Computed values

According to revPBE, α-Ti [P6₃/mmc] (at 12 gigapascals) has a density of states within about 0.2 eV of the Fermi level of 0.959 states/eV per atom, a Drude plasma energy (mean over directions) of 4.227 eV, a Drude plasma energy (in the basal plane) of 4.160 eV, a Drude plasma energy (along c) of 4.359 eV, a resistivity times mean free path, ρλ (mean over directions) of 10.75 10⁻¹⁶ Ω m² and a resistivity times mean free path, ρλ (in the basal plane) of 11.93 10⁻¹⁶ Ω m². Experiment gives Ti (P63/mmc) at ambient pressure a plasma energy of 2.52 eV (Drude fit by eye to infrared optical constants).
According to r2SCAN, C15 W₂Zr has a density of states within about 0.2 eV of the Fermi level of 0.421 states/eV per atom, a Drude plasma energy (mean over directions) of 4.567 eV and a resistivity times mean free path, ρλ (mean over directions) of 15.80 10⁻¹⁶ Ω m².
At the r2SCAN level, ordered Hf₀.₅Ti₀.₅N [R3m] (in the HfZrN₂ lattice) shows a density of states within about 0.2 eV of the Fermi level of 0.398 states/eV per atom, a mean Fermi velocity of 4.730 10⁵ m/s, a Drude plasma energy (mean over directions) of 4.282 eV, a Drude plasma energy (in the basal plane) of 4.339 eV, a Drude plasma energy (along c) of 4.166 eV and a resistivity times mean free path, ρλ (mean over directions) of 13.81 10⁻¹⁶ Ω m².
At the LAK level, D022-Ga₃Ti [I4/mmm] (in the TiAl₃ lattice) shows a density of states within about 0.2 eV of the Fermi level of 0.357 states/eV per atom and a mean Fermi velocity of 5.664 10⁵ m/s.
According to r2SCAN+rVV10, face-centered cubic Li has a density of states within about 0.2 eV of the Fermi level of 0.460 states/eV per atom and a mean Fermi velocity of 8.638 10⁵ m/s.
At the SCC-DFTB (tight binding) level, hcp Ag (uniaxially strained by +3% along [11̄00], zero transverse strain) shows a density of states within about 0.2 eV of the Fermi level of 0.359 states/eV per atom, a mean Fermi velocity of 11.03 10⁵ m/s, an energy relative to the unstrained cell of 6.930 meV/atom and a uniaxial stress, positive in tension of 3.717 GPa.
At the r2SCAN level, MoZrSi₂ [R3̄m] shows a density of states within about 0.2 eV of the Fermi level of 0.572 states/eV per atom, a mean Fermi velocity of 3.701 10⁵ m/s, a shear modulus (Hill average) of 53.44 GPa, a Young's modulus (Hill average) of 142.8 GPa, an elastic constant C11 of 223.1 GPa and an elastic constant C12 of 93.17 GPa.
According to PBE, CsCl-type RuSi [Pm-3m] (-1.5% uniaxial strain along [110]) (remark: doubtful) has a density of states within about 0.2 eV of the Fermi level of 0.131 states/eV per atom.
At the MS2 level, AlAu₂Hf [Fm3̄m] shows a density of states within about 0.2 eV of the Fermi level of 0.299 states/eV per atom.
According to r2SCAN, body-centered cubic Nb has a density of states within about 0.2 eV of the Fermi level of 1.457 states/eV per atom and a mean Fermi velocity of 5.834 10⁵ m/s.
At the r2SCAN level, Cu₃Al [Pmmm] shows a density of states within about 0.2 eV of the Fermi level of 0.273 states/eV per atom, a mean Fermi velocity of 10.51 10⁵ m/s, a Drude plasma energy (mean over directions) of 8.633 eV and a resistivity times mean free path, ρλ (mean over directions) of 7.487 10⁻¹⁶ Ω m².
At the PBE level, B2 AlCo (+0.75% [110] uniaxial strain) shows a density of states within about 0.2 eV of the Fermi level of 0.421 states/eV per atom, an energy relative to the unstrained cell of 0.651 meV/atom and a uniaxial stress, positive in tension of 2.298 GPa.
According to r2SCAN+rVV10, In [I4/mmm] (at 2 gigapascals) has a density of states within about 0.2 eV of the Fermi level of 0.371 states/eV per atom and a mean Fermi velocity of 17.32 10⁵ m/s.
According to PBEsol, CaC2-type LuC₂ has a density of states within about 0.2 eV of the Fermi level of 0.230 states/eV per atom, a mean Fermi velocity of 10.27 10⁵ m/s, a Drude plasma energy (mean over directions) of 7.492 eV, a Drude plasma energy (in the basal plane) of 7.093 eV, a Drude plasma energy (along c) of 8.234 eV and a resistivity times mean free path, ρλ (mean over directions) of 9.588 10⁻¹⁶ Ω m².
According to revPBE, rock-salt TaC [Fm-3m] (+0.5% biaxial strain in the (001) plane) has a density of states within about 0.2 eV of the Fermi level of 0.315 states/eV per atom, a mean Fermi velocity of 9.567 10⁵ m/s, an energy relative to the unstrained cell of 1.581 meV/atom and a mean in-plane stress, positive in tension of 4.074 GPa.
At the r2SCAN level, fluorite-type CoSi₂ [Fm3̄m] shows a density of states within about 0.2 eV of the Fermi level of 0.321 states/eV per atom, a mean Fermi velocity of 7.906 10⁵ m/s, a Drude plasma energy (mean over directions) of 6.593 eV and a resistivity times mean free path, ρλ (mean over directions) of 9.235 10⁻¹⁶ Ω m². In experiments on CoSi2 (Fm-3m), the plasma energy is 5.8 eV (optical).